- CS₂ (#136), +1.5% (001) biaxial strain: vdW-DF (remark: doubtful) electron band mass 1.71 m0
- Sn₂Ta₂SSe₇ (#156), +1.6% (0001) biaxial strain: MS0 density of electronic states g(E) within roughly 0.4 eV on either side of the Fermi level 0.344 states/eV per atom
- Ru₃Ga₂B₂ (ruthenium gallium boride) (#65): PBEsol Debye temperature from elastic wave velocities 377.0 K
- TaRuCo (P63/mmc): PET-OMat-S (machine-learned potential) lowest zone-centre optic mode frequency (negative when imaginary) 82.24 cm⁻¹
- FrAgCu2S2 (C2/c), C2/c order: PBEsol calculated energy gap 1.68 eV
- GeZrO₃ (#99): HSE06 onset of the high-absorption region (α ≥ 10/μm) 4.456 eV, R(589 nm) 14.86 %, RI at 589 nm 2.255, 589 nm extinction coefficient 0.000, RI at 193 nm 2.627, 193 nm extinction coefficient 0.999
- Sn₇Se₆Te (#12): PBEsol formation energy per atom -0.42 eV per atom
- Ti2PdNiSi4 (Pm), -1.2% uniaxial strain along [010]: r²SCAN unit-cell parameter a 5.022 Å, b-axis length 3.783 Å, c lattice constant 5.738 Å, ρ 5.689 g cm⁻³, mean NN distance 2.460 Å, shortest Si–neighbor distance in the first coordination shell 2.388 Å
- Ni-Cu-Sn compound Ni₂CuSn (#216): PET-OMat-S (machine-learned potential) (remark: without LO-TO splitting) top zone-centre optical mode 218 cm⁻¹
- Mo₂WGa₃O₁₂ (molybdenum tungsten gallium oxide) (#12): PBEsol formation energy per atom -2.03 eV per atom
- C₃H₉ClSn (#11), at 4 gigapascals: r²SCAN+D3(BJ) V/N 9.0 Å³/atom
- K2HgSnSe4 (I-42m): LDA harmonic mean of the directional hole effective masses 0.835 m0, VRH shear modulus G 16.01 GPa, VRH Young's modulus 40.44 GPa, second-order elastic constant C11 48.74 GPa, second-order elastic constant C12 17.21 GPa
- Mn-V-Cr-Ir compound Mn₈V₃CrIr₄ (#221): PBEsol+DMFT largest lasting magnetic moment of any d shell in the paramagnetic regime 3.448 μB, maximum instantaneous local moment of a d shell 3.733 μB
- VHfTaS₆ (vanadium hafnium tantalum sulfide) (#148), R3̄-ordered, unlike-pair fraction 100%: GAM density of electronic states g(E) within roughly 0.4 eV on either side of the Fermi level 0.390 states/eV per atom, spin polarisation in the vicinity of the Fermi level 93.32 %, largest single-site spin moment (m_max) 1.838 μB
- Fe-Co-Ni compound Fe₃Co₃Ni (#107): HSE06 (remark: doubtful: it includes the strain energy of another functional's geometry) formation energy per atom -0.10 eV per atom
- ZnIn2PbAs4 (I-42m): SG4 second-order elastic constant C44 33.50 GPa, ν_H 0.306, longitudinal wave velocity of the polycrystalline aggregate 3.808 km s⁻¹, polycrystalline transverse sound velocity 2.012 km s⁻¹, Debye temperature from elastic wave velocities 222.7 K
- 2H-CuAlO₂: vdW-DF-C09 (remark: doubtful) harmonic mean of the directional hole effective masses 8.997 m0 [experimental value: CuAlO2 (delafossite 3R, R-3m): hole mass 0.6 m_e (single crystal, in the basal plane, 300 K, ARPES)]
- Mn4AgC2As (P-6m2): HISS (remark: doubtful) V/N 14.3 Å³/atom
- rock-salt BaO (#225): AM05 harmonic mean of the directional hole effective masses 0.999 m0
- PbMg₂SeTe₂ (#8), keeping the PbCd₂SeTe₂ lattice: HSE06 calculated lowest direct band-gap energy E_dir 2.646 eV
- Nb2Co3Cu (R-3m): mBEEF (remark: doubtful: a missing or small moment may come from starting with too little spin, or none) formation energy per atom 0.01 eV per atom
- CoTi₂Te₄ (cobalt titanium telluride) (#12): r²SCAN+rVV10 V/N 22.0 Å³/atom
- Co₂PdSi₂ (cobalt palladium silicide) (#127): rMS-RPBEl (remark: doubtful: it includes the strain energy of another functional's geometry) formation energy per atom -0.51 eV per atom
- MgCd₂ZnTe₄ (magnesium cadmium zinc telluride) (#111): GAM lowest zone-centre optic mode frequency (negative when imaginary) 37.81 cm⁻¹
- In3GaP3Sb (Cm), +3% uniaxial strain along [010]: PET-OMAD-S (machine-learned potential) energy difference ΔE with respect to the unstrained lattice 4.590 meV/atom, applied uniaxial stress (σ > 0 for tension) 1.909 GPa
- K₂AgCl (potassium silver chloride) (#63), +6.75% [001]/[100] shear strain: MACE-MPA-0 (machine-learned potential) energy difference ΔE with respect to the unstrained lattice 3.333 meV/atom, τ 0.458 GPa
- Cu4Si2TeSe5 (Cm): r²SCAN formation energy per atom -0.31 eV per atom
- V₂WMoS₈ (vanadium tungsten molybdenum sulfide) (#44): LDA density of electronic states g(E) within roughly 0.4 eV on either side of the Fermi level 0.409 states/eV per atom, largest single-site spin moment (m_max) 0.000 μB
- Rh-Cu compound Rh₃Cu₂ (#166): TM density of electronic states g(E) within roughly 0.2 eV on either side of the Fermi level 1.069 states/eV per atom
- Li₃VS₃Te (#160): PBEsol+DMFT largest lasting magnetic moment of any d shell in the paramagnetic regime 0.050 μB, maximum instantaneous local moment of a d shell 1.713 μB
- Sr₆Ca₆SnSi₅ (strontium calcium tin silicide) (#174), -1.5% (0001) biaxial strain: PET-MAD-S 1.6+D3(BJ) (machine-learned potential) energy difference ΔE with respect to the unstrained lattice 3.581 meV/atom, ⟨σ_∥⟩ (tension positive) -1.296 GPa
- Pb2CoPO6 (Fm-3m): LDA magnetization M 0.40 μB per atom